Computed values

When Y$_{4}$Si$_{3}$GeO$_{14}$ [P2$_{1}$, monoclinic] is calculated with PBEsol, the atomic volume is 12 Å³ per atom.

When Zn$_{2}$HgTe$_{3}$ [P3m1, trigonal] is calculated with Stillinger-Weber (force field), the atomic volume is 30 Å³ per atom.

We ran LAK on Mg$_{4}$Co [Pm$\bar{3}$m, cubic] and found that its atomic volume is 22 Å³ per atom.

When AuRhLa$_{3}$ [Cmcm, orthorhombic] is calculated with PBEsol, the atomic volume is 29 Å³ per atom.

When orthorhombic PdS$_{2}$ is calculated with r2SCAN+rVV10, the atomic volume is 19 Å³ per atom. As measured, it has a volume of 18.99 Å³/atom (diffraction).

When Sn$_{4}$Cu$_{4}$Pd$_{7}$Ni [P$\bar{4}$3m, cubic] is calculated with r2SCAN, the atomic volume is 15 Å³ per atom.

We ran PBEsol on In$_{3}$CuPd$_{2}$ [P4/mmm, tetragonal] and found that its atomic volume is 17 Å³ per atom.

When Sr$_{8}$TeSe$_{3}$H$_{8}$ [C2/m, monoclinic] is calculated with PET-OMat-S (machine-learned potential), the atomic volume is 21 Å³ per atom.

We ran r2SCAN on YSc2Ir3 [P4/mmm] and found that its atomic volume is 18 Å³ per atom.

We ran r2SCAN+rVV10 on Ni$_{4}$ZrHf$_{2}$Si$_{4}$ [Immm, orthorhombic] and found that its atomic volume is 14 Å³ per atom.

When Ni2AuSn4 [R-3m] is calculated with r2SCAN, the atomic volume is 20 Å³ per atom.

We ran PBEsol on Be$_{4}$Li$_{3}$NaSb$_{4}$ [I4mm, tetragonal] and found that its atomic volume is 19 Å³ per atom.

When Ge$_{2}$Bi$_{2}$Se$_{5}$ [P$\bar{3}$m1, trigonal] is calculated with r2SCAN+rVV10, the atomic volume is 26 Å³ per atom.

When ZnPtSr [P$\bar{6}$2m, hexagonal] is calculated with PET-OMat-S (machine-learned potential), the atomic volume is 23 Å³ per atom.

When RuLaSi$_{2}$ [P2$_{1}$/m, monoclinic] is calculated with PBEsol, the atomic volume is 19 Å³ per atom.

When Ti2ZnSn [I4/mmm] is calculated with PBEsol, the atomic volume is 17 Å³ per atom.

We ran PET-OMat-S (machine-learned potential) on Pd5Au [C2/m] and found that its atomic volume is 16 Å³ per atom.

When AlAu$_{4}$ [P2$_{1}$3, cubic] is calculated with r2SCAN, the atomic volume is 17 Å³ per atom. As measured, it has a volume of 16.59 Å³/atom (diffraction).

We ran PET-OMAD-S (machine-learned potential) on BaYLiSe3 [P21/m] and found that its atomic volume is 27 Å³ per atom.

We ran PBEsol on Cd4ZnHg3Se4Te4 [Cm] and found that its atomic volume is 31 Å³ per atom.

We ran PBEsol on CaLa2RhO6 [R-3] and found that its atomic volume is 13 Å³ per atom.

When TlBeBr$_{3}$ [C2/m, monoclinic] is calculated with r2SCAN+rVV10, the atomic volume is 28 Å³ per atom.

We ran PBEsol on BaPbUCoO6 [F-43m] and found that its atomic volume is 14 Å³ per atom.

We ran PBEsol on ordered Hf$_{0.5}$Ti$_{0.5}$Ni$_{4}$ [P4/m, tetragonal] and found that its atomic volume is 12 Å³ per atom.

We ran PBEsol on PdCuIr$_{2}$ [F222, orthorhombic] and found that its atomic volume is 14 Å³ per atom.

We ran r2SCAN on Bi$_{2}$AuMg$_{6}$ [P$\bar{6}$2m, hexagonal] and found that its atomic volume is 23 Å³ per atom.

When Sb$_{4}$SiSe$_{4}$S$_{4}$ [Imm2, orthorhombic] is calculated with PBEsol, the atomic volume is 27 Å³ per atom.

We ran PBEsol on PdRb$_{2}$O$_{2}$ [Cmc2$_{1}$, orthorhombic] and found that its atomic volume is 18 Å³ per atom.

We ran PET-OMat-S+D3(BJ) (machine-learned potential) on α-MgCl$_{2}$ and found that its atomic volume is 22 Å³ per atom. In experiments on MgCl2 (R-3m), the volume is 21.88 Å³/atom (diffraction).

When PdSrGe$_{3}$ [Fmm2, orthorhombic] is calculated with PET-MAD-S 1.6 (machine-learned potential), the atomic volume is 21 Å³ per atom.

We ran PBEsol on SrBaPBr [R3m, rhombohedral] and found that its atomic volume is 33 Å³ per atom.

When Cu$_{2}$CoRu [P4/mmm, tetragonal] is calculated with PET-OMat-S (machine-learned potential), the atomic volume is 12 Å³ per atom.